Calculated properties

| Crystal | Space group | System | Theory | Remark | Result | expt. |
|---|---|---|---|---|---|---|
| Ni13Ga8Ge | C2/m | - | PBE | - | largest local spin magnetic moment μ_spin 0.000 μ_B | - |
| Lu8CoGa3 | P63mc | - | PBE | - | largest local spin magnetic moment μ_spin 0.000 μ_B | - |
| Cs4NiAs2Cl12 | R-3m | - | PBEsol | - | largest local spin magnetic moment μ_spin 1.353 μ_B | - |
| olivine LFP | - | - | rev-vdW-DF2 | not the ground state | largest local spin magnetic moment μ_spin 3.580 μ_B | ordered moment = 4.09 μB (olivine, orthorhombic, for Fe, quoted from earlier work) |
| Ta6V3Fe3B2 | Imm2 | - | PBE | - | largest local spin magnetic moment μ_spin 0.890 μ_B | - |
| NiAs-type manganese(II) selenide | P63/mmc | (0001)-plane biaxial strain: +2%, cell clamped out of plane | PBE | - | largest local spin magnetic moment μ_spin 3.998 μ_B; elastic strain energy 5.367 meV per atom; average of the two in-plane principal stresses (tension taken as positive) 2.638 GPa | - |
| BaLaCr2O6 | Pmn21 | - | PBE+U | - | largest local spin magnetic moment μ_spin 2.590 μ_B | - |
| Pb4MnAs3O13 | R3m | - | r2SCAN | - | largest local spin magnetic moment μ_spin 3.790 μ_B | - |
| nickel(II) hexafluoroantimonate | P-1 | - | LDA | - | largest local spin magnetic moment μ_spin 1.688 μ_B | - |
| CaFe2O4 | I41/amd | - | PBE0 | - | largest local spin magnetic moment μ_spin 4.197 μ_B | CaFe2O4 (Pnma): ordered moment = 4 μB (for Fe, 4.2 K) |
| NaLi2VO3 | P42/mnm | - | r2SCAN | - | largest local spin magnetic moment μ_spin 1.700 μ_B | - |
| Li4VCO6 | C2 | - | PBEsol | - | largest local spin magnetic moment μ_spin 0.671 μ_B | - |
| lead iron tantalate | P4/mmm | - | HSE06 | not the ground state | largest local spin magnetic moment μ_spin 4.039 μ_B | Pb2FeTaO6 (alloy, R3m): ordered moment = 3.08 μB (for Fe, 10 K, neutron powder diffraction) |
| HfVO4 | P21 | spins ferromagnetic | PBE | - | largest local spin magnetic moment μ_spin 0.826 μ_B | - |
| Li4RuIrO6 | C2 | +1.6% equibiaxial strain in (010) | TPSS | - | largest local spin magnetic moment μ_spin 1.673 μ_B | - |
| SrCaCr4O8 | Immm | - | PBE+U | - | largest local spin magnetic moment μ_spin 2.950 μ_B | - |
| manganese trichloride | - | 2D slab | LDA+U | - | largest local spin magnetic moment μ_spin 4.511 μ_B | - |
| Fe2BiCl | - | 2D slab | HSE06 | - | largest local spin magnetic moment μ_spin 3.058 μ_B | - |
| EuCdZnP2 | P3m1 | - | LDA | - | largest local spin magnetic moment μ_spin 6.980 μ_B | - |
| LaGdO2S | P3m1 | +3% uniaxial strain parallel to [11-20] | PBE | - | largest local spin magnetic moment μ_spin 6.773 μ_B; elastic strain energy 5.982 meV per atom; applied uniaxial stress (σ > 0 for tension) 3.529 GPa | - |
| K2CoSe2 | Ibam | AFM, alternating (001) planes | PBEsol | - | largest local spin magnetic moment μ_spin 1.784 μ_B; energy difference ΔE relative to the calculation started from ferromagnetic (FM) order -51.72 meV per Co atom | - |
| CuMnO2 | P-1 | - | optB88-vdW | - | largest local spin magnetic moment μ_spin 3.487 μ_B | ordered moment = 3.03 μB (triclinic low-temperature crednerite (C-1 setting), for Mn, 4 K, neutron powder diffraction) |
| Sr2TiMnO6 | P4/mmm | external pressure of 8 GPa | PBEsol | not the ground state | largest local spin magnetic moment μ_spin 2.550 μ_B | - |
| Cr7HgO12 | R-3 | - | PBE+U | - | largest local spin magnetic moment μ_spin 2.980 μ_B | - |